Simulation summary

Compound & Space group & Functional & Result & lab value \\
\hline
In & I4/mmm & PBE & mean atomic volume 27.8 Å³ per atom & volume = 25.49 Å³/atom (diffraction) \\
tetragonal TiRhNiAl & #99 & PBEsol & formation enthalpy -0.73 eV/atom & - \\